We ran DFT-LDA on ZnCdO<sub>2</sub> [No. 123] and found that its density of states within about 0.4 eV of the Fermi level is 0.133 states/eV per atom and its energy of mixing from ZnO and CdO in the Fm-3m structure is 117.9 meV/atom.

When unstrained TaNO (P21/c) is measured, the volume is 10.66 Å³/atom (diffraction). When baddeleyite-type TaNO (+1% biaxial strain in the (001) plane) is calculated with r²SCAN, the volume is 10.8 Å³/atom.

We ran GGA-PBEsol on Mn<sub>2</sub>Au<sub>3</sub>Cu [No. 123] and found that its longitudinal speed of sound in a polycrystal is 3.860 km/s, its transverse speed of sound in a polycrystal is 1.810 km/s and its elastic Debye temperature is 246.1 K.

We ran r²SCAN on FePdNi [No. 107] and found that its volume is 12.6 Å³/atom.

We ran rev-vdW-DF2 on MoSeTe [No. 160] (remark: without LO-TO splitting) and found that its highest zone-center phonon frequency is 313 cm-1.

When PtRhCuAl3 [Pmm2] is calculated with r2SCAN+SOC, the formation energy is -0.43 eV/atom.

In experiments on Cd0.75Hg0.25Te (alloy, F-43m), the optical gap is 1.03 eV (film, electrodeposited, annealed at 300 C, optical absorption). When Cd<sub>3</sub>HgTe<sub>4</sub> [No. 215] is calculated with HSE, the calculated smallest direct gap is 1.053 eV.

Experiment gives unstrained MnPt3 (Cu3Au type, Pm-3m) a saturation moment per atom of 1.01 μB (0 K, ordered state). We ran GGA-PBEsol on MnPt<sub>3</sub> [No. 221] (on the lattice of MnFe3) and found that its net magnetic moment is 0.00 μB/atom.